Calculated properties

Nd2O7Si2 [C2/m] was studied in r2SCAN, where its cell volume per atom equals 14.2 Å3/atom. Experimentally, Nd2O7Si2 (P212121) has a volume of 13.84 Å³/atom (diffraction).
Within r2SCAN+U, CrMnO8P2 [P21/m] is found to have a heat of formation of -2.38 eV per atom.
BLaO6W [P21] was studied in r2SCAN, where its cell volume per atom equals 12.8 Å3/atom.
The (100) surface of Ag2InGaTe4 [I-4] was studied in r2SCAN (remark: perhaps lowered by a distortion), where its surface formation energy equals 0.50 J/m².
the Cu2GeTe4Zn (213) surface [I-4] was studied in r2SCAN+rVV10, where its surface formation energy equals 0.57 J/m².
Ca2Na2Nb5O16Rb [P4/mmm] was studied in MPB, on r2SCAN with the gap of HSE06, where its lower wavelength bound of a waveguide's anomalous-dispersion regime equals 685 nm.
Within the bands' velocities (r2SCAN, with PBEsol's spin-orbit correction), Ge2Pt [Pnnm] is found to have an intraband plasma energy at the r2SCAN level of 3.95 eV.
AuCa3N [Pm-3m] (compare: mixture) was studied in RPBE, where its V_0 (RPBE) equals 23.56 Å3/atom and its E_form (GGA-RPBE) equals -0.675 eV per atom. Experiment gives AuCa3N (Pm-3m) a volume of 22.42 Å³/atom (diffraction).
Within r2SCAN, from the Fermi surface, CoSbV [F-43m] is found to have an average Drude plasma frequency of 1.90 eV.
Within r2SCAN, the (211) surface of HfTaRe [Imma] is found to have an E_vac − E_F of 3.94 eV.
Within r2SCAN, the (100) surface of rock-salt CaTe [Fm-3m] is found to have an ionisation energy of 4.85 eV.
perovskite CaO3Ti [Pnma] was studied in a fit to the RPA's screening (on r2SCAN's bands), where its inverse screening length equals 1.43 Å⁻¹.
Within r2SCAN, the N4ZnZr8 (110) surface [I4/m] is found to have an E_vac − E_F of 3.63 eV.
Within r2SCAN, MoIr7 [Fm-3m] is found to have a calculated band gap of 0.00 eV.
Within r2SCAN, B4TcV3 [Pmm2] is found to have a calculated band gap of 0.00 eV.
Within r2SCAN, CuO6Ta2 [P42/mnm] is found to have a cell volume per atom of 11.3 Å3/atom.
ilmenite-type MgO3Sn was studied in HSE06, where its κ_L along a at room temperature (HSE06, BTE) equals 13.22 W/(m K), its κ_ph,b (300 K, HSE06 BTE) equals 13.22 W/(m K), its κ_L along c at room temperature (HSE06, phonon BTE) equals 12.02 W/(m K), its κ-weighted median phonon MFP (HSE06, BTE, 300 K) equals 85.7 nm, its HSE06-BTE average κ_lat at room temperature with no isotope scattering equals 13.11 W/(m K) and its four-phonon contribution to the total scattering rate of heat-carrying phonons at room temperature (HSE06) equals 3.96 %. When MgO3Sn (phase not stated) is measured, the thermal conductivity is 0.0808 W/(cm K) (321.7 K, bulk density 5.18 g/cm3, water absorption 0.26%) and the thermal conductivity is 0.0761 W/(cm K) (317.3 K, bulk density 5.18 g/cm3, water absorption 0.26%).
Within HSE06, AgAsGa2Se2 [I-4m2] is found to have a total magnetic moment per atom of 0.00 μB per atom.
Within r2SCAN+U, Na3MoO4 [Pmn21] (remark: the magnetic order is undecided) is found to have a maximum local moment m_max of 0.44 μ_B, a saturation magnetization of 0.09 T and an energy of the lowest non-ferromagnetic order relative to the ferromagnetic state of 0.0 meV per magnetic atom.
B2CoFe [Pmc21] was studied in r2SCAN, where its cell volume per atom equals 7.8 Å3/atom.
Within phonons alone in r2SCAN, at 300 K, V2GaC [P63/mmc] is found to have an electron mean free path λ at room temperature (r2SCAN, with any SOC correction) of 5.8 nm and a resistivity due to phonon scattering at room temperature, calculated with the r2SCAN functional and any correction for spin-orbit interaction of 21.81 uOhm cm.
Cl3Ge2Pr4 [P-3m1] was studied in isotropic Eliashberg theory in r2SCAN, where its superconducting critical temperature T_c from the isotropic Eliashberg equations equals 0.0 K.
Within r2SCAN, from the optical spectrum, MAX-phase CGaTi2 is found to have a free-carrier plasma frequency ω_p of 3.89 eV.
Within r2SCAN, the GaNb2Ni3 (11-22) surface [P63/mmc] is found to have an E_vac − E_F of 4.43 eV.
Within r2SCAN+rVV10, TaO(AsO4) [Pnma] is found to have a heat of formation of -2.23 eV per atom.
AuNb [P4/nmm] was studied in r2SCAN (remark: the magnetic order is undecided), where its maximum local moment m_max equals 0.40 μ_B, its saturation magnetization equals 0.00 T, its abs((N_↑ − N_↓)/(N_↑ + N_↓)) at E_F equals 0.00 % and its energy of the lowest non-ferromagnetic order relative to the ferromagnetic state equals -3 meV per magnetic atom.
Within G0W0@r2SCAN, BeCa2N2 [P21/c] is found to have an onset of fast impact ionization (II) by conduction electrons in one-shot GW of 6.61 eV, an onset energy of fast impact ionization for holes (G0W0) of 12.9 eV, a hot-electron lifetime 15 eV above the conduction band edge (G0W0) of 0.52 fs and a calculated G0W0 band gap used for the impact ionization rates of 3.64 eV.
Within r2SCAN, of the electrons alone, at long wavelengths, As2Mg2Zn [P3m1] is found to have a birefringence of 0.072 and a refractive index n of 3.291.
Within r2SCAN+U, the Mn3O8Ta2 (101) surface [I41/a] is found to have a surface formation energy of 1.09 J/m².
Within r2SCAN, Cs2PtC2 [P-3m1] is found to have a heat of formation of -0.18 eV per atom.
C4FeTb2 [Ibam] was studied in r2SCAN, where its heat of formation equals -0.35 eV per atom.
Within r2SCAN, IK3O [Pm-3m] is found to have a cell volume per atom of 29.7 Å3/atom. As measured, it has a volume of 29.49 Å³/atom (diffraction).